First-principles data

r2SCAN+rVV10 run on Rb2SiSe3 [C2/m, monoclinic] finished: volume = 32.7 A^3/atom
r2SCAN meta-GGA run on Mo2GaC [R3m, rhombohedral] finished: volume = 13.1 A^3/atom
r2SCAN meta-GGA run on ordered Mg0.625Zn0.375 [Cmmm, orthorhombic] finished: volume = 18.6 A^3/atom
r2SCAN meta-GGA run on CrNiPt2 [I4/mmm, tetragonal] finished: volume = 13.7 A^3/atom
r2SCAN meta-GGA run on CoPt6Zn [P4/mmm, tetragonal] finished: volume = 14.6 A^3/atom
r2SCAN+U run on CdInNpCl6 [P-31c] finished: volume = 32.4 A^3/atom
r2SCAN meta-GGA run on HfAu4Ga [Cmmm] finished: volume = 17.6 A^3/atom
r2SCAN+rVV10 run on Ca2PbSnTe4 [P4/mmm, tetragonal] finished: volume = 32.6 A^3/atom
r2SCAN+rVV10 run on C24H16Cu2FeI4N8 [P-1, triclinic] finished: volume = 12.3 A^3/atom
r2SCAN meta-GGA run on KSb4O6I [P6/mmm, hexagonal] finished: volume = 23.1 A^3/atom
r2SCAN meta-GGA run on KAlTiO4 [P31c, trigonal] finished: volume = 16.4 A^3/atom
r2SCAN meta-GGA run on ordered Ni3Sn0.25Ge0.75 [P4/mmm, tetragonal] finished: volume = 11.4 A^3/atom
r2SCAN+rVV10 run on potassium tetrabromoindate (KInBr4) [Pnna, orthorhombic] finished: volume = 34.5 A^3/atom; vs lab value: volume = 35.49 Å³/atom (diffraction)
r2SCAN meta-GGA run on Sr4Pt9Al24 [P-1, triclinic] finished: volume = 17.8 A^3/atom
r2SCAN meta-GGA run on molybdenum diboride (MoB2) [P63/mmc, hexagonal] finished: volume = 9.1 A^3/atom; vs lab value: MoB2 (P6/mmm): volume = 8.27 Å³/atom (diffraction)
r2SCAN meta-GGA run on ScTiCu4Al2 [I41/amd, tetragonal] finished: volume = 14.0 A^3/atom
r2SCAN meta-GGA run on NbNi6Ga [P4/mmm] finished: volume = 11.5 A^3/atom
r2SCAN meta-GGA run on Zn6GaAl [P4/mmm] finished: volume = 15.0 A^3/atom
r2SCAN meta-GGA run on Na2LaNpO6 [P21/c, monoclinic] finished: volume = 14.6 A^3/atom
r2SCAN meta-GGA run on Sc2NiAs [Amm2, orthorhombic] finished: volume = 17.6 A^3/atom
r2SCAN meta-GGA run on LaPtGe3 [P2/m, monoclinic] finished: volume = 21.0 A^3/atom
r2SCAN meta-GGA run on Lu3NiRh2 [P4/mmm] finished: volume = 18.2 A^3/atom
r2SCAN meta-GGA run on TiV6Al [Amm2] finished: volume = 14.6 A^3/atom
r2SCAN meta-GGA run on Cs3SmF6 [C2/m, monoclinic] finished: volume = 24.6 A^3/atom